[MS-PBEl] tetragonal Mg2Y3Sc [P4/mmm, #123]: cell volume per atom = 28.6 Å³ per atom
[MS-PBEl] trigonal AuSnSb [P3m1, #156], at a pressure of 1.5 GPa: cell volume per atom = 24.1 Å³ per atom
[rVV10] trigonal ordered Zn0.25Cd0.75At2 [P-3m1, #164]: cell volume per atom = 38.5 Å³ per atom
[DFT-LDA] trigonal Zr3SSe3Te2 [P3m1, #156]: cell volume per atom = 24.6 Å³ per atom
[r²SCAN] rhombohedral ordered ZnSe0.4Te0.6 [R3m, #160]: cell volume per atom = 26.2 Å³ per atom
[r²SCAN] Ag5Sn [R32]: cell volume per atom = 18.2 Å³ per atom
[HSE] CuAu-ordered InCuTe2: cell volume per atom = 30.6 Å³ per atom [lab value: InCuTe2 (I-42d): volume = 29.33 Å³/atom (diffraction)]
[HSE03] trigonal CaPd2AgZn2 [P-3m1, #164]: cell volume per atom = 18.6 Å³ per atom
[GGA-PBEsol] rhombohedral ordered Cs0.5Li0.5H [R3m, #160]: cell volume per atom = 18.0 Å³ per atom
[optB86b-vdW] trigonal RuCo2Ag [P3m1, #156], at a pressure of 6 GPa: cell volume per atom = 12.7 Å³ per atom
[GGA-PBEsol] FeB-type TiSi [Pnma], +1.6% biaxial strain in the (100) plane: cell volume per atom = 14.8 Å³ per atom
[r²SCAN] tetragonal BeZnS2 [P-4m2, #115]: cell volume per atom = 16.9 Å³ per atom
[r²SCAN] tetragonal Fr2MoOI5 [I4mm, #107], -1.5% uniaxial strain parallel to [110] (remark: not the ground state): cell volume per atom = 44.1 Å³ per atom
[r²SCAN] orthorhombic ordered PbGe0.25Sn0.75 [Amm2, #38], biaxially strained by -2.4% in the (010) plane: cell volume per atom = 35.8 Å³ per atom
[GGA-PBEsol] rhombohedral Tl6MoO12 [R-3, #148]: cell volume per atom = 13.6 Å³ per atom
[GGA-PBEsol] orthorhombic MgSnZn2O4 [Pmm2, #25]: cell volume per atom = 13.3 Å³ per atom